DFT results

| Compound | Space group | Functional | Result | experiment |
|---|---|---|---|---|
| Cu1 I1 S2 Zn2 | P3m1, no. 156 | r²SCAN | shear modulus G 27 GPa; elastic modulus (E) 70 GPa | - |
| Ag2 Al1 In1 O4 | P-3m1, no. 164 | HSE06 | total magnetic moment per atom 0.00 Bohr magnetons per atom | - |
| Ge1 Hg2 Se4 | I-42m, no. 121 | r²SCAN+rVV10 | average volume per atom 27.9 Å³ per atom | Ge1 Hg2 Se4 (I-4): volume = 25.87 Å³/atom (150 K, diffraction) |
| In1 Li1 Te2 | Pmc2_1, no. 26 | HSE06 | calculated lowest direct bandgap 1.81 eV | In1 Li1 Te2 (chalcopyrite, I-42d): band gap = 1.46 eV |
| Cr5 O12 | R-3, no. 148 | r²SCAN+U | E_form -1.84 eV atom⁻¹ | Cr5 O12 (Pbcn): formation enthalpy = -2888.9 kJ/mol (298 K) |
| Li4 P2 Zn1 | R3m, no. 160 | r²SCAN+rVV10 | average volume per atom 14.0 Å³ per atom | - |
| Au5 Rb1 | P6/mmm, no. 191 | r²SCAN | average volume per atom 22.0 Å³ per atom | volume = 21.29 Å³/atom (diffraction) |
| Ge1 Nb1 Rh1 | F-43m, no. 216 | r²SCAN+rVV10 | E_form -0.65 eV atom⁻¹ | - |